chalcopyrite magnesium silicon nitride, under 5 GPa pressure by WC => theoretical band gap 3.41 eV; vs experiment: MgSiN2 (wurtzite-type superstructure, orthorhombic, Pna21) at ambient pressure: band gap = 5.6 eV (powder, X-ray absorption and emission spectroscopy)
Ag₂Ga₂GeO₆ [C2/m], under 9 GPa pressure by DFT (r2SCAN) => theoretical band gap 1.54 eV
Pt₂RhAl [P4/mmm] by hybrid DFT (HSE06) => theoretical band gap 0.00 eV
ordered Mg₀.₇₅Cd₀.₂₅O [Cmmm], under 15 GPa pressure by DFT (PBEsol) => theoretical band gap 2.70 eV